First-principles data

HSE12s run on Sr3Ca3Pb10 (C2) finished: volume = 32.5 Å³ per atom
DFT-r2SCAN run on BiTe (P63/mmc) finished: formation energy = 0.14 eV per atom; vs observed: BiTe (P-3m1): formation enthalpy -34 kJ/mol (298 K, EMF of concentration cells)
DFT-r2SCAN run on Rh2Pd3 (R-3m), at 6 GPa finished: change in volume = -2.536 %
MACE-MPA-0 (machine-learned potential) run on GeSiC2 (R3m) (remark: doubtful: it includes the strain energy of another functional's geometry) finished: formation energy = 0.62 eV per atom
DFT-r2SCAN run on Ba4Hf3O10 (I4/mmm), -3% uniaxial strain along [001] finished: electron effective mass = 0.51 electron masses
DFT-r2SCAN run on Y2Nb3FeGe4 (C222), on the lattice of Y2TaNb3Ge4 finished: magnetic moment = 0.29 μB per atom
DFT-r2SCAN run on Rb2Sn2PBi (P3m1) finished: elastic constant C44 = 15.77 GPa, Poisson's ratio (Hill average) = 0.276, longitudinal speed of sound in a polycrystal = 2.937 km/s, transverse speed of sound in a polycrystal = 1.633 km/s, elastic Debye temperature = 163.5 K
TASK run on Na2AlGaS4 (C2) (remark: doubtful) finished: hole mass (harmonic mean over directions) = 1.181 m_e
r2SCAN-L run on Zr4AlSiC2 (P-6m2) finished: formation energy = -0.78 eV per atom
DFT-HSE06 run on ScMnFe2C (P4/mmm) finished: calculated band gap = 0.00 eV
revTPSS run on Li4OBr2 (I4/mmm), +1% biaxial strain in the (110) plane finished: calculated band gap = 4.90 eV
DFT-PBEsol run on ScAlN2 (C2/m) finished: hole mass (harmonic mean over directions) = 0.418 m_e
DFT-HSE06 run on Ti2CrCN2 (Fmm2), at 12 GPa finished: volume = 9.0 Å³ per atom
MACE-MPA-0 (machine-learned potential) run on SrVSb2 (R-3m) (remark: doubtful: it relaxed to a cell whose proportions differ from the given one's by over 8%) finished: lowest optical phonon at the zone centre (negative if imaginary) = 104.1 cm⁻¹
DFT-r2SCAN run on SnPd2Te3Se3 (P3m1) finished: formation energy = -0.28 eV per atom
BEEF-vdW run on Cu9In2Ge (P4/mmm), +2% biaxial strain in the (110) plane, other dimensions held finished: density of states within about 0.4 eV of the Fermi level = 0.338 states/eV per atom, energy relative to the unstrained cell = 7.414 meV/atom, mean in-plane stress, positive in tension = 4.099 GPa